Crystal	Space group	Case	Method	Computed band gap E_g [eV]	observed
BaScGeF	P4/nmm, #129	under biaxial strain of -1% in the (110) plane	HSE06 hybrid DFT	1.34	-
Ge6S2Se3Te	P2/m, #10	-	HSE06 hybrid DFT	0.16	-
AgAl	P2/m	-	r2SCAN meta-GGA	0.00	-
Ca2ZnNi2	Immm, #71	under biaxial strain of +1.6% in the (100) plane	DFT (PBEsol)	0.00	-
LaScGa2	P4/mmm, #123	+0.5% [001] uniaxial strain	DFT (PBEsol)	0.00	-
ZnIn2SnSb4	I-42m, #121	-	MGGAC	0.96	-
SnSi2	I-4m2, #119	under biaxial strain of -1% in the (001) plane	HSE06 hybrid DFT	0.85	-
K2NaBi	F-43m, #216	in the K2NaSb lattice	HSE06 hybrid DFT	0.77	-
ScMo5	C2/m, #12	+1.5% biaxial (001) strain at constant perpendicular cell length	HSE06 hybrid DFT	0.00	-
NaCl-type ScSe	-	+1.5% biaxial (110) strain at constant perpendicular cell length	HSE06 hybrid DFT	0.00	-
m-LaNbO4	-	-	HLE17	3.08	band gap = 4.35 eV (monoclinic fergusonite, powder, UV-vis diffuse reflectance)
BaPtWO6	P312, #149	-	HSE06 hybrid DFT	3.27	-